Simulation summary

Rh2Bi [P63/mmc] by r²SCAN+rVV10 -> magnetic moment 0.0 μB per atom
tetragonal SrCa<sub>2</sub>SiO<sub>5</sub> [P-4c2] by r²SCAN -> bulk modulus 60 GPa
tetragonal PaCr<sub>4</sub>C<sub>4</sub> [I4/m] by r²SCAN -> density 8.18 g/cm³, energy above competing phases -42 meV/atom, cohesive energy 5.83 eV/atom, states at Fermi level 0.52 per eV per atom
monoclinic BiBeB<sub>3</sub>O<sub>7</sub> [Pc] by HSE -> computed band gap 4.7 eV
hexagonal NaMo<sub>3</sub>Se<sub>3</sub> [P6<sub>3</sub>/mmc] by HSE -> computed band gap 0.0 eV
Li2Ta7Se12 [P-31m] by r²SCAN -> bulk modulus 73 GPa
orthorhombic Mg<sub>2</sub>CdTeSe<sub>2</sub> [Cmc2<sub>1</sub>] by r²SCAN+rVV10 -> density 4.29 g/cm³, energy above competing phases 56 meV/atom, cohesive energy 3.23 eV/atom
LaAgO2 [R-3m] by HSE06 with spin-orbit coupling where it matters, at 300 K -> density-of-states mass of the electrons in HSE06 1.75 mₑ
ScTi2N2 [R-3m] by r²SCAN -> bulk modulus 191 GPa
tetragonal Cr<sub>5</sub>Al<sub>8</sub> [I4/m] by r²SCAN -> formation energy -0.1 eV per atom; vs experiment: Cr5Al8 (γ2, R3m): formation enthalpy = -0.157 eV/atom
CoZn3 [I4/mmm] by r²SCAN+rVV10 -> magnetic moment 0.3 μB per atom
4H-GaAs [P63mc] by HSE -> computed least direct gap 1.45 eV; vs experiment: GaAs (F-43m): band gap = 1.43 eV (bulk)
ZnNi4O5 [C2/m] by r²SCAN+U -> magnetic moment 0.0 μB per atom
trigonal Pt<sub>8</sub>Al [P-31m] by r²SCAN -> magnetic moment 0.0 μB per atom
ScAlO3 [R-3] by r²SCAN -> magnetic moment 0.0 μB per atom
triclinic BiNb<sub>3</sub>O<sub>10</sub> [P-1] by r²SCAN -> bulk modulus 113 GPa
cubic V<sub>3</sub>Ru<sub>8</sub>Al<sub>3</sub>Sn<sub>2</sub> [Pm-3m] by r²SCAN+rVV10 -> magnetic moment 0.0 μB per atom
orthorhombic H<sub>2</sub>SiCO [Cmc2<sub>1</sub>] by r²SCAN+rVV10 (remark: no self-trapped carrier was found) -> hole self-trapping energy 0.00 eV
triclinic SrGd<sub>11</sub>Cu<sub>3</sub>ZrO<sub>24</sub> [P1] by HSE -> density 7.54 g/cm³
rhombohedral Hf<sub>4</sub>O<sub>2</sub>N<sub>3</sub> [R-3m] by r²SCAN -> shear modulus 86 GPa, Young's modulus 209 GPa
hexagonal Ba<sub>2</sub>N [P6<sub>3</sub>mc] by optB86b-vdW -> barrier to sliding 0.03 meV/Å², barrier to sliding, at the harder gap if there are two 0.03 meV/Å²
8H-SiC by HSE06 (on a learned potential's structures, which DFT didn't relax again where its forces were small, with any size correction from that potential's own relaxations, and in HSE06's lattice) -> migration barrier for interstitial Cu along the easiest path, by HSE06 1.66 eV
CaO [P63/mmc] by HSE -> computed least direct gap 5.83 eV, density 3.36 g/cm³, energy above competing phases 86 meV/atom; vs experiment: CaO (Fm-3m): smallest direct gap = 7.08 eV (assigned to Γ though others put the least direct gap at X, at an unstated temperature), density = 3.32 g/cm³ (293 K, approximate)
trigonal Pt<sub>4</sub>Ag<sub>3</sub>Au<sub>5</sub> [P-3m1] by r²SCAN -> volume 17 Å³ per atom
tetragonal Ca<sub>4</sub>LaAsSe<sub>4</sub> [I4/m], (110) surface plane by r²SCAN+rVV10 -> surface energy 0.7 J/m²
Tb2ZnS4 [Pnma] by r²SCAN -> bulk modulus 71 GPa
hexagonal Nb<sub>5</sub>NiGe<sub>3</sub> [P6<sub>3</sub>/mcm], (10-10) surface plane by r²SCAN -> surface energy 1.9 J/m²
monoclinic LaNb<sub>3</sub>O<sub>9</sub> [C2/m], (001) surface plane by GGA-PBEsol -> surface energy 0.8 J/m²
hexagonal RbScTe<sub>2</sub> [P6<sub>3</sub>/mmc] by r²SCAN+rVV10 -> volume 34 Å³ per atom
monoclinic Bi<sub>3</sub>Mn<sub>2</sub>SbSeS<sub>7</sub> [P2<sub>1</sub>/m] by HSE -> computed least direct gap 1.73 eV
LiZn2VMoO8 [R3] by r²SCAN -> density 3.56 g/cm³, energy above competing phases 47 meV/atom, cohesive energy 5.01 eV/atom
BaZr12C9O6 [Cmcm] by r²SCAN -> shear modulus 77 GPa, Young's modulus 196 GPa